DFT results

compound  space group  measured  functional  result
ScSbSe₂Te  R3m  -  PBE+D3(BJ)  harmonic mean of the directional hole effective masses 0.776 m0
BiF3  Pm-3m  BiF3 (Fm-3m): volume = 12.09 Å³/atom (295 K, diffraction)  DFT (PBEsol)  mean atomic volume 23 Å3/atom